DFT results

Cu2 Pb1 Te3 (space group Imm2), at 2 GPa by WC => calculated band gap 0.00 eV
Zr2CoSi2 (space group Immm) by DFT (LDA) (remark: doubtful: it includes the strain energy of another functional's geometry) => energy of formation -0.96 eV/atom
Co3 Hf2 Ni1 Si4 (space group C222) by SevenNet-l3i5 (machine-learned potential) (remark: without LO-TO splitting) => top optical phonon 485 cm-1
Bi2 In1 Te4 (space group R-3m), R-3m order with 20% unlike pairs by v2-sregTM => density of states within about 0.4 eV of the Fermi level 0.316 states/eV per atom
Mg1 Pb1 S3 Se1 Sn2 (space group Cm) by DFT-HSE06 => calculated smallest direct gap 1.326 eV
Co1 Ge1 La2 Si1 (space group Cm) by DFT-PBEsol => volume 21.8 Å³/atom
Ba3V2O8 (space group R-3m), +1% uniaxial strain along [1-100] by DFT-PBEsol => volume 15.5 Å³/atom; vs measured: unstrained Ba3V2O8 (R-3m): volume = 15.79 Å³/atom (diffraction)
Ni2 Ti1 (space group Immm) by SevenNet-l3i5 (machine-learned potential) (remark: doubtful: it relaxed to a cell whose proportions differ from the given one's by over 8%; without LO-TO splitting) => top optical phonon 229 cm-1
As1 Sc4 Se3 Te1 (space group P1), P1 order by HISS => calculated band gap 0.00 eV
Ag3 P11 (space group Cm), at 3 GPa by DFT-PBEsol => mean electron mass 0.44 m_e
Hg1 Pb3 Te4 (space group P4/mmm), at 2 GPa by rMS-RPBEl (remark: doubtful: the average over energy may be far from the value at the Fermi level itself, and can even change the other way) => density of states within about 0.2 eV of the Fermi level 0.357 states/eV per atom
C12H8N2Te4 (space group P-1), +2% biaxial strain in the (001) plane, other dimensions held by rVV10 => density of states within about 0.4 eV of the Fermi level 0.113 states/eV per atom, energy relative to the unstrained cell 1.599 meV/atom, mean in-plane stress, positive in tension 0.813 GPa
As1 Cl6 In1 Pb1 (space group P312) by DFT-r2SCAN => energy of formation -0.97 eV/atom
Ag3 Lu2 Y1 (space group P4/mmm) by DFT-r2SCAN => density of states within about 0.2 eV of the Fermi level 0.537 states/eV per atom
Cd3 Hg2 S6 Zn1 (space group P3m1) by DFT-PBEsol => lowest optical phonon at the zone centre (negative if imaginary) 21.23 cm⁻¹
C7 Ge1 Si6 Ta2 (space group R3m) by PET-OMAD-S (machine-learned potential) => shear modulus (Hill average) 81.17 GPa, Young's modulus (Hill average) 211.5 GPa, elastic constant C11 311.2 GPa, elastic constant C12 95.06 GPa, elastic constant C13 120.2 GPa, elastic constant C33 320.2 GPa
SrSiO3 (strontium metasilicate) (space group Pm-3m) by PET-OMAD-S (machine-learned potential) => volume 9.7 Å³/atom; vs measured: SrSiO3 (C2/c): volume = 14.87 Å³/atom (293 K, diffraction)
K2HgSiSe4 (space group I-42m) by HSE12 => calculated band gap 3.05 eV
AlO (aluminum monoxide) (space group Imm2) by DFT-HSE06 => longest distance from Al to its first shell of neighbours 1.814 Å
Mg5 S1 Se1 Te3 (space group R3m) by DFT-HSE06 => calculated band gap 2.52 eV
Al3 Ni2 Pt1 (space group P3m1), -1% biaxial strain in the (10-10) plane by rVV10 => volume 13.8 Å³/atom
Cl2 O1 Zn2 (space group Fddd), +0.5% uniaxial strain along [001] by DFT-HSE06 => mean electron mass 0.32 m_e
Xe (xenon) (space group Fm-3m) by PET-OMAD-S+D3(BJ) (machine-learned potential) => volume 55.1 Å³/atom
Mn1 Ni1 (space group P4/mmm) by PBEsol+SOC => density of states within about 0.4 eV of the Fermi level 1.073 states/eV per atom, largest spin moment on one atom 2.723 μB, largest orbital moment on one atom, in size 0.016 μB